Simulation summary

HSE06@PBE gives Cs2Mg3N2Se (space group P6/mmm) a calculated smallest direct gap of 0.902 eV.

DFT-LDA gives osbornite (TiN) (+0.75% biaxial strain in the (001) plane) a density of states within about 0.2 eV of the Fermi level of 0.413 states/eV per atom and a mean Fermi velocity of 7.154 10⁵ m/s.

DFT (PBEsol) predicts that tetragonal MgSO4 (space group #82) has a static permittivity of 3.5. In experiments on MgSO4 (phase not stated), the static permittivity is 8.2 (293 K, at 500 kHz).

DFT (PBEsol) gives monoclinic ScCu2InO4 (space group #12) (+3.6% biaxial strain in the (100) plane, other dimensions held) (remark: doubtful) an energy relative to the unstrained cell of 25.01 meV/atom.

DFT (PBEsol) predicts that beta-Ga2O3 (space group #12) (-1.5% biaxial strain in the (010) plane) has a calculated smallest direct gap of 2.337 eV. When unstrained Ga2O3 (β, C2/m) is measured, the smallest direct gap is 4.9 eV (ARPES).

MACE-MPA-0+D3(BJ) (machine-learned potential) predicts that Sb2O3 (space group Fd-3m) has a volume of 17.6 Å³ per atom. Experiment gives it a volume of 17.10 Å³/atom (diffraction).

DFT (PBE) predicts that tetragonal MnFeCo6 (space group #123) (remark: doubtful) has a net moment of 0.92 μB per atom.

DFT-LDA gives trigonal HfSi3O8 (space group #156) (remark: doubtful: it includes the strain energy of another functional's geometry) an energy of formation of -3.07 eV per atom.

DFT (PBE) predicts that cubic RuCu2 (space group #225) has a volume of 15.8 Å³ per atom.

PW91 predicts that Co3NiSi8 (space group R-3m) has a density of states within about 0.4 eV of the Fermi level of 0.280 states/eV per atom.

SevenNet-l3i5 (machine-learned potential) predicts that trigonal VMoC (space group #156) has an energy of formation of -0.30 eV per atom.

HSE03 predicts that a free-standing 2D crystal of MoS2 has an electron affinity of 4.06 eV.

DFT-LDA gives hexagonal VMoS2Te2 (space group #187) a volume of 19.3 Å³ per atom.

DFT (PBE) predicts that cubic perovskite SrZrO3 (remark: doubtful) has a hole mass (harmonic mean over directions) of 1.293 m_e.

MACE-MPA-0 (machine-learned potential) gives NaAu2 (space group Fd-3m) a volume of 21.1 Å³ per atom. When NaAu2 (Fd-3m) is measured, the volume is 20.16 Å³/atom (diffraction).

DFT (PBEsol) predicts that PbGe (space group F-43m) (remark: without LO-TO splitting) has a top optical phonon of 179 cm⁻¹.

DFT (PBE) predicts that orthorhombic Cd2ZnS2Se (space group #44) (-0.8% biaxial strain in the (010) plane) (remark: without LO-TO splitting) has a top optical phonon of 284 cm⁻¹.

DFT (PBE) predicts that trigonal Y3AlAs4 (space group #156) (at 8 GPa) (remark: doubtful: the cell's symmetry or starting geometry may have kept it from a lower structure) has a volume of 25.8 Å³ per atom.

r2SCAN meta-GGA gives fluorite-type CoSi2 (-1% biaxial strain in the (111) plane) a volume of 12.3 Å³ per atom. In the lab, unstrained CoSi2 (Fm-3m) shows a volume of 12.87 Å³/atom (diffraction).

DFT (PBEsol) predicts that monoclinic NiAl7 (space group #12) (-1.5% biaxial strain in the (001) plane) has an energy relative to the unstrained cell of 3.893 meV/atom and a mean in-plane stress, positive in tension of -3.016 GPa.

DFT (PBEsol) predicts that orthorhombic TaTiSi4 (space group #38) has a density of 6.594 g/cm³, a mean distance to the nearest neighbour of 2.506 Å, a lattice constant a of 3.577 Å, a lattice constant b of 3.533 Å, a lattice constant c of 13.60 Å and a mean distance from the Ta site to its 10 nearest neighbours of 2.700 Å.

revTPSS gives fcc Pt (at 1.5 GPa) a density of states within about 0.2 eV of the Fermi level of 1.738 states/eV per atom, a mean Fermi velocity of 4.397 10⁵ m/s, a Drude plasma energy (mean over directions) of 8.919 eV and a resistivity times mean free path, ρλ (mean over directions) of 3.502 10⁻¹⁶ Ω m². In the lab, Pt (Fm-3m) at ambient pressure shows a plasma energy of 5.1 eV.

BLYP gives tetragonal CoIn2Ni (space group #123) a calculated band gap of 0.00 eV.

MS2 gives a free-standing 2D crystal of MoTe2 (-0.5% biaxial strain in its plane) a hole mass (harmonic mean over directions) of 0.702 m_e, an energy relative to the unstrained cell of 0.641 meV/atom and a mean in-plane stress, positive in tension of -0.575 N/m.